Computed values

According to DFT (r2SCAN), Ga4AlAsP4 (Imm2) has a formation energy of -0.55 eV per atom.

According to rev-vdW-DF2, MoHf2Se3Te3 (P3m1) has a formation energy of -0.82 eV per atom.

According to DFT-PBE, Nb2CrPt9 (P6_3/mmc, hexagonal) has a formation energy of -0.50 eV per atom.

According to DFT-PBEsol, La3BiSe2 (P-3m1, trigonal) has a formation energy of -1.69 eV per atom.

According to r²SCAN+rVV10, Fe2BiNbO6 (R3, rhombohedral) has a formation energy of -1.88 eV per atom.

According to DFT (r2SCAN), ordered Hf0.5Zr0.5SnAs (P4mm, tetragonal) has a formation energy of -0.56 eV per atom.

At the optB88-vdW level, Al4BAs3Sb2 (Cm) (remark: doubtful: it includes the strain energy of another functional's geometry) shows a formation energy of -0.28 eV per atom.

At the DFT-PBEsol level, Pd4AuNiSn4 (Pm, monoclinic) shows a formation energy of -0.39 eV per atom.

In the lab, FePt (P4/mmm) shows a formation enthalpy of -45.9 kJ/mol (give or take 0.02). At the DFT-PBEsol level, FePt (Pm-3m, cubic) (remark: not the ground state) shows a formation energy of 0.00 eV per atom.

According to DFT-PBEsol, Ti2WP2 (P4/mbm, tetragonal) has a formation energy of -0.98 eV per atom.

At the LAK level, In4N2AsSb (P3m1, trigonal) shows a formation energy of 0.04 eV per atom.

According to MS1, MgAu2SnS4 (I-42m, tetragonal) (remark: doubtful: it includes the strain energy of another functional's geometry) has a formation energy of -0.36 eV per atom.